Simulation summary

Within DFT (PBE), monoclinic As4Mg4RbSc [P2/m, No. 10] is found to have an orientationally averaged effective hole mass (harmonic average) of 0.207 m0. trigonal AsBi5Se3Te3 [P3m1, No. 156] was studied in HSE06 hybrid DFT (remark: doubtful: the k-points may have missed a band edge, or a crossing of bands), where its computed minimum direct band gap equals 0.411 eV. Within DFT (PBEsol), tetragonal Al2F9In [P4/mmm, No. 123] (under 6 GPa) is found to have a cell parameter a of 3.785 Å, a unit-cell edge length c of 11.14 Å, a ρ of 3.535 g/cc, an average distance from each atom to its closest neighbor of 1.833 Å, a shortest Al–neighbor distance in the first coordination shell of 1.750 Å and a largest Al–ligand distance in the first coordination shell of 1.892 Å. Within PBE+D3, cubic BiBr6Cs2Li [Fm-3m, No. 225] (under uniaxial strain of -0.5% in the [111] direction) (remark: doubtful) is found to have an electron effective mass m* of 0.49 m0. hexagonal CRuZr [P-62m, No. 189] (-1.2% (11-20) biaxial strain) was studied in DFT (PBEsol), where its computed band gap equals 0.00 eV. rhombohedral Al2In3N7Sc2 [R3m, No. 160] (under uniaxial strain of +1% in the [0001] direction) was studied in PET-OMat-S (machine-learned potential), where its volume per atom equals 11.4 A^3/atom. Ti2Si3C5 [P3m1] (-0.5% uniaxial strain along [0001]) was studied in DFT (PBE) (remark: doubtful: it includes the strain energy of another functional's geometry), where its strain energy Es equals 1.145 meV/atom. orthorhombic tungsten tetraboride [Immm, No. 71] was studied in DFT (PBEsol), where its lowest zone-centre optic mode frequency (negative when imaginary) equals 316.0 1/cm. Within DFT (PBE), rutile stannic oxide (remark: doubtful: it includes the strain energy of another functional's geometry) is found to have an energy difference ΔE with respect to the C2221 phase of -350.5 meV/atom. Within DFT (PBEsol), SiC [Fmmm] (remark: without LO-TO splitting) is found to have a highest optical phonon frequency at Γ of 1135 1/cm. As measured, SiC (3-layer polytype, F-43m) has a highest zone-centre phonon of 795 cm⁻¹ (Raman). Within DFT (PBE), a sheet of Hf3ZrSe4Te4 (+3% biaxial strain in its plane) (remark: doubtful) is found to have an IP of 4.91 eV. Within DFT (PBE), orthorhombic GeHfO8Ti2 [Imm2, No. 44] is found to have a volume per atom of 11.0 A^3/atom.